Computed values

* HgCuAgI$_{4}$ (P222), +0.8% biaxial strain in the (100) plane: DFT-PBE computed band-gap energy 0.57 eV
* Ni$_{3}$Pt$_{3}$GeSi$_{2}$ (Pm): r²SCAN+rVV10 (remark: doubtful: it includes the strain energy of another functional's geometry) ΔE$_{f}$ -0.53 eV/atom
* barium iron niobate (P4/mmm), +0.8% biaxial strain in the (110) plane: LAK total magnetic moment per atom 0.48 μB/atom
* hafnium germanate (Cmmm), +1% biaxial strain in the (001) plane: HSE06@PBE computed direct band gap 3.515 eV
* ordered Si$_{0.5}$Ge$_{2.5}$N$_{4}$ (R-3m): SevenNet-l3i5 (machine-learned potential) lowest optical-branch frequency at the BZ center (negative for an imaginary mode) 126.8 cm^-1
* Ru$_{2}$Zr$_{3}$HfN$_{6}$ (P-3m1): MACE-MPA-0 (machine-learned potential) (remark: without LO-TO splitting) highest phonon wavenumber at q = 0 (without LO–TO splitting) 431 cm^-1
* Zr3GeO8 (I-42m), -1.6% biaxial strain in the (001) plane: PET-OMat-S (machine-learned potential) average volume per atom 11.0 Å3/atom; vs expt.: unstrained Zr3GeO8 (I-42m): volume 10.91 Å³/atom (diffraction)
* ferroelectric sodium nitrite, +3% shear strain between [001] and [100]: PET-MAD-S 1.6 (machine-learned potential) strain energy 0.359 meV per atom, shear stress σ$_{s}$ 0.239 GPa
* GeGa$_{2}$Te$_{4}$ (I-4m2), at 4 GPa: PET-OMat-S (machine-learned potential) average volume per atom 26.3 Å3/atom
* NiAs-type aluminum phosphide (P6$_{3}$/mmc): PET-OMAD-S (machine-learned potential) arithmetic mean of the Voigt and Reuss shear moduli 39.25 GPa, Hill-averaged Young's modulus 105.3 GPa, E − E$_{WZ}$ 164.1 meV per atom, Hill-averaged Poisson ratio 0.341, v$_{L}$ (polycrystal) 7.331 km s⁻¹, speed of sound (shear waves, polycrystal) 3.600 km s⁻¹
* VSSe, two-dimensional (2D) nanosheet, -0.5% biaxial strain in its plane: DFT-PBE (remark: doubtful) conduction band minimum below the vacuum level 5.77 eV
* zinc-blende GaN (F-43m): r²SCAN+D4 E − E$_{WZ}$ 7.34 meV per atom
* B1 barium sulfide: DFT-PBE computed band-gap energy 2.23 eV; vs expt.: band gap 3.78 eV (rock salt, indirect)
* YSc7N8 (P2/m), -1.5% biaxial strain in the (001) plane: DFT-PBEsol strain energy 8.252 meV per atom, mean biaxial stress (tension positive) -7.502 GPa
* VAsO5 (P-1): PBE+D3(BJ) computed band-gap energy 1.39 eV
* CsCl-type ZrNi: DFT-PBE electronic DOS in a window of about ±0.2 eV centered on the Fermi energy 1.162 states/eV per atom, average v$_{F}$ 4.301 10⁵ m/s
* Zn$_{3}$Cd$_{3}$Mg$_{2}$O$_{8}$ (P3m1), -1.2% uniaxial strain along [0001]: DFT (LDA) computed band-gap energy 0.32 eV
* NiPt$_{2}$Fe (P4/mmm), +0.75% shear strain between [100] and [001]: revPBE computed band-gap energy 0.00 eV
* Ba2FeTaO6 (P4/mmm), -4.5% uniaxial strain along [110]: DFT (r2SCAN) (remark: not the ground state) average volume per atom 13.3 Å3/atom
* Sn$_{2}$Ni$_{2}$Cu$_{3}$Ag (Amm2), -1.5% biaxial strain in the (010) plane: DFT (LDA) electronic DOS in a window of about ±0.2 eV centered on the Fermi energy 0.458 states/eV per atom
* ordered HgSe$_{0.25}$Te$_{0.75}$ (I-42m): DFT-PBEsol ΔE$_{f}$ -0.18 eV/atom
* W3NbS4Te4 (P3m1), +1.2% biaxial strain in the (0001) plane: r²SCAN+D3(BJ) average volume per atom 22.1 Å3/atom
* WTa$_{2}$CN$_{2}$ (Pm), -2.4% biaxial strain in the (010) plane: DFT-PBE lattice parameter along the a axis 5.062 angstrom, lattice parameter b 2.933 angstrom, c 5.126 angstrom, calculated density 14.69 g/cm3, mean nearest-neighbour (NN) spacing 2.059 angstrom, minimum first-shell distance around N 2.011 angstrom
* CuNi (P-3m1), on the lattice of NiPt: DFT (LDA) electronic DOS in a window of about ±0.2 eV centered on the Fermi energy 1.344 states/eV per atom, average v$_{F}$ 2.259 10⁵ m/s, spin polarisation near the Fermi level -66.27 %, max. atomic spin moment m$_{s}$ 0.513 Bohr magnetons
* wurtzite aluminum antimonide (P6$_{3}$mc): GW (G0W0 from PBE) computed direct band gap 1.444 eV; vs expt.: AlSb (zincblende, F-43m): smallest direct gap 2.3 eV (295 K, critical point E0, electroreflectance)
* Zr2S3Te (P3m1): optB88-vdW (remark: doubtful: it includes the strain energy of another functional's geometry) ΔE$_{f}$ -1.43 eV/atom
* Al$_{2}$GaSb$_{3}$ (Imm2), +0.75% uniaxial strain along [010]: DFT-PBEsol average volume per atom 29.2 Å3/atom
* ordered Ge$_{1.5}$Si$_{1.5}$N$_{4}$ (C2), -2% uniaxial strain along [001]: DFT-PBEsol lattice parameter along the a axis 9.308 angstrom, lattice parameter b 6.682 angstrom, c 6.446 angstrom, calculated density 4.742 g/cm3, mean nearest-neighbour (NN) spacing 1.759 angstrom, minimum first-shell distance around Ge 1.830 angstrom
* Mo$_{2}$WS$_{6}$ (P3m1), -2% uniaxial strain along [11-20]: PBE+D3(BJ) average Poisson strain 0.421 %
* AlGaAsSb (P3m1), +5.4% shear strain between [1-100] and [0001]: PET-OMAD-S (machine-learned potential) strain energy 6.131 meV per atom, shear stress σ$_{s}$ 1.396 GPa
* RuVCN (P3m1): SevenNet-l3i5 (machine-learned potential) ΔE$_{f}$ -0.17 eV/atom
* beta-germanium nitride, started as P63/m: WC computed band-gap energy 1.89 eV